First-principles data

Ca₂SbCl (R3̄m) was studied in r2SCAN+rVV10, where its magnetic moment equals 0.00 Bohr magnetons per atom.
Within r2SCAN+rVV10, KInS2 (R-3m) is found to have a hole effective mass in the heaviest direction of 5.62 m₀, a separation ΔE between the top valence band and the next lower band at the hole band edge of 0.47 eV, a minimum energy separation to the next conduction band for states near the CBM of 1.95 eV and a minimum energy spacing between the highest and second-highest valence bands near the band edge of 0.00 eV.
Within r2SCAN, quasi-harmonic to first order, W₂KO₆ (P4/mmm) is found to have a mean linear thermal expansion coefficient at 300 K from r2SCAN of 4.7 ppm/K, a mean linear CTE (300–1000 K, r2SCAN) of 5.9 ppm/K, a r2SCAN Grüneisen parameter γ at 300 K of 1.34 and a thermal pressure coefficient αK_T at 300 K calculated with r²SCAN of 3.33 MPa/K.
NiBaP (P6₃/mmc) was studied in r²SCAN, where its atomic volume equals 22.0 Å^3/atom.
CrNiF₆ (R3̄) was studied in derived from harmonic phonons (r2SCAN+U, with PBE+U's Born charges), where its harmonic CV per unit volume at 298 K from r2SCAN with a Hubbard U correction equals 2.86 MJ/(m³·K).
Gd₂H₄S (R3̄m) was studied in r²SCAN, where its atomic volume equals 12.3 Å^3/atom.
LaI3 (Cmcm) was studied in HSE06+D3, where its theoretical electronic band gap equals 2.42 eV. Measurements on LaI3 (Cmcm) find a band gap of 3.3 eV.
half-Heusler RuTaSb was studied in r²SCAN, where its density ρ equals 11.51 g/cc, its energy relative to competing phases equals -150 meV per atom and its cohesion energy equals 6.06 eV atom⁻¹.
Within rev-vdW-DF2, SnNaP (P6₃mc) is found to have a density ρ of 3.74 g/cc and an energy relative to competing phases of -40 meV per atom.
Within r2SCAN+rVV10, NaGeClF₂ (P2₁/m) is found to have a heat of formation of -2.18 eV atom⁻¹.
Ti₂PNCl₂ (P3̄m1) was studied in r²SCAN, where its bandwidth of hyperbolic dispersion equals 0.45 eV, its C* equals 5, its lightness L* equals 62, its a* equals -1, its b* equals 5 and its minimum ħω_p over polarizations equals 0.11 eV.
AlBeNaF₆ (P3̄1c) was studied in HSE06, where its theoretical Eg^dir equals 10.63 eV.
Zn₃YN₃ (P6₃/mmc) was studied in HSE06, where its heat of formation equals -0.52 eV atom⁻¹.
ThHfSn (I4/mmm) was studied in GGA-PBE, where its density ρ equals 10.73 g/cc, its energy relative to competing phases equals 38 meV per atom, its cohesion energy equals 5.67 eV atom⁻¹ and its density of states at the Fermi level equals 1.38 per eV per atom.
Sc₃Si₃H₂ (Cmcm) was studied in GGA-PBEsol, where its atomic volume equals 13.3 Å^3/atom.
octalithium plumbate (R3̄) was studied in r²SCAN, where its heat of formation equals -1.85 eV atom⁻¹.